First-principles data

formula, space group, system, lab value, method, remark, result
Os3Ru3W2, P-3m1, -, -, GGA-PBEsol, -, bulk modulus B 371 GPa
actinium phosphide, Fm-3m, -, -, HSE06 hybrid DFT, -, calculated band-gap energy 0.54 eV
AgCd2GaTe4(1 0 1), I-42m, -, -, r2SCAN+rVV10, -, E_surf 0.45 J/m²
Cu3Si2, R-3m, -, -, r2SCAN meta-GGA, -, formation energy per atom 0.12 eV atom⁻¹
ScZr2N3, Pnma, -, -, r2SCAN meta-GGA, -, shear modulus of elasticity 175 GPa; Young's modulus of elasticity 425 GPa
Ir5Sn7, I4mm, -, -, r2SCAN meta-GGA, another defect is cheaper, lowest energy change on exchanging the positions of two dissimilar atoms 3.11 eV
W3MoC4, P63/mmc, -, -, r2SCAN meta-GGA, -, V/N 10.4 Å3/atom
AlMn9, P4/mmm, -, -, r2SCAN meta-GGA, -, bulk modulus B 83 GPa
Ba4Bi4Ti, P-43n, -, -, HSE06 hybrid DFT, -, calculated band-gap energy 1.36 eV
Fe3GaIr2, Immm, -, -, r2SCAN meta-GGA, -, V/N 13.1 Å3/atom
yttrium digermanate, C2/m, -, Y2Ge2O7 (P41212): volume = 13.02 Å³/atom (diffraction), HSE06 hybrid DFT, -, V/N 14.1 Å3/atom
Co3Ni, P63/mmc, (10-10) surface, -, r2SCAN meta-GGA, -, E_surf 2.44 J/m²
CuF48Pd8Sr7, P-1, -, -, HSE06 hybrid DFT, the magnetic order is undecided, maximum local moment m_max 0.85 Bohr magnetons; saturation magnetisation μ_0M_s 0.01 T
indium monoarsenide, R3m, -, InAs (phase not stated): band gap = 0.36 eV (typical value), HSE06+D3, -, calculated band-gap energy 0.64 eV
TiSnO4, Cmmm, -, -, HSE06 hybrid DFT, -, calculated band-gap energy 3.47 eV
Ba2SrVO4N, P21/c, -, -, r2SCAN meta-GGA, -, magnetic moment 0.00 μ_B/atom
wolframite-type scandium orthotantalate(0 1 0), -, -, -, r2SCAN meta-GGA, -, H2 adsorption energy ΔE_ads in the molecular state from r2SCAN -0.14 eV
MgPt3, R-3m, -, MgPt3 (P4/mmm): volume = 14.00 Å³/atom (diffraction), r2SCAN meta-GGA, -, V/N 17.3 Å3/atom
ordered Cu2Se2.5S0.5(1 0 1), Pmmn, -, -, r2SCAN meta-GGA, -, work function 5.46 eV
potassium bismuth disulfide, C2/c, -, -, GGA-PBEsol, -, bulk modulus B 19 GPa
Mg5O4Te, P-421m, -, -, r2SCAN meta-GGA, -, mass density 3.19 g/cm³; E_hull (compound itself excluded from the hull) 236 meV/atom; cohesive energy per atom 4.57 eV atom⁻¹
N4Ta2Zr3(21-30), P63/mmc, -, -, r2SCAN meta-GGA, -, work function 3.19 eV
K2NiF4-type barium orthoplumbate(0 0 1), -, -, -, r2SCAN meta-GGA, -, VBM depth below vacuum 4.06 eV
As7Te2Zn12(1 0 -1), P1, -, -, r2SCAN meta-GGA, -, E_surf 0.45 J/m²